Simulation summary

At the HSE06+D3 level, F1 Hg1 (I4/mmm) (at p = 0.5 GPa) (remark: doubtful: two programs disagree under rev-vdW-DF2) shows a calculated band-gap energy of 2.40 eV.

At the DD-r2SCANH level, NbF5 (P4/n) (at 1.5 GPa) shows a calculated band-gap energy of 9.91 eV.

At the TM level, Pd3 Ru1 (Pm-3m) (in the unit cell of FePd3) shows a calculated band-gap energy of 0.00 eV.

At the HSE06 level, Ca1 Ga1 N1 O1 (Pca2_1) shows a calculated band-gap energy of 3.10 eV.

According to vdW-DF3-opt2, Ag1 Ge1 Rh2 (Fm-3m) has a calculated band-gap energy of 0.00 eV.

According to WC, TaMnPd2 (I4/mmm) (remark: not the ground state) has a calculated band-gap energy of 0.00 eV.

According to rev-vdW-DF2, Al5 Pd2 Pt1 (I4/mmm) (in the unit cell of Al5PtNi2) has a calculated band-gap energy of 0.00 eV.

According to PBEsol, Hf1 O8 Sn3 (Cmmm) (-2.25% biaxial strain in (100), no Poisson relaxation) has a calculated band-gap energy of 2.29 eV.

When Cu2ZnGeS4 (I-42m) is measured, the band gap is 2.25 eV (stannite, 300 K, direct). At the PBEsol level, stannite Cu2ZnGeS4 (I-42m) shows a calculated band-gap energy of 0.44 eV.

According to HSE06, Ag1 Bi2 Hg1 Sr2 (P3m1) (+0.75% isotropic strain within the (0001) plane) has a calculated band-gap energy of 0.00 eV.

Measurements on Cu2 Si2 U1 (I4/mmm) find a band gap of 0 eV (a metal, no gap). According to LDA (VWN), Cu2 Si2 U1 (I4/mmm) has a calculated band-gap energy of 0.00 eV.

According to PBEsol, Cd3 Mn1 Te4 (R3m) ((10-10)-layered antiferromagnetic order) has a calculated band-gap energy of 0.92 eV.

According to HSEsol, C1 F3 I3 Sn1 (C2/m) has a calculated band-gap energy of 2.59 eV.

According to HSE06, As2 Cs1 O7 V1 (C2) has a calculated band-gap energy of 3.05 eV.

According to LDA, alpha-KrF2 (I4/mmm) has a calculated band-gap energy of 2.59 eV.

According to PBEsol, C1 N3 Nb3 Ti1 (P3m1) (-2.4% [11-20] uniaxial strain) has a calculated band-gap energy of 0.00 eV.